Simulation summary

Within DD-r²SCANH, PrLuSe3 (space group Cmcm, orthorhombic) (structure from r2SCAN with the rVV10 vdW correction) (remark: 4f levels left out) is found to have a calculated smallest valence-to-conduction band separation at the same k-point of 1.84 eV.

K2SiO3 (space group P21/c, monoclinic) was studied in BLYP (remark: it relaxed far from the starting structure), where its calculated smallest valence-to-conduction band separation at the same k-point equals 3.61 eV.

Na2MoO4 (space group Fd-3m) was studied in HSE06+D3, where its calculated energy band gap equals 6.19 eV. As measured, it has an optical gap of 4.57 eV (absorption edge from [F(R)hv]^2 plot, UV-Vis diffuse reflectance).

Within vdW-DF-cx, cubic BaSnO3 is found to have a longitudinal wave velocity vl of 6.26 km s⁻¹, a transverse sound velocity of 3.70 km s⁻¹ and a Debye temp. of 505 K. When it is measured, the longitudinal speed of sound is 6.373 km/s (cubic, ceramic, ultrasonic pulse-echo), the transverse speed of sound is 3.814 km/s (polycrystal, 95% dense, ultrasonic pulse-echo) and the Debye temperature is 522 K (polycrystal, 95% dense, from elastic constants, ultrasonic pulse-echo sound speeds).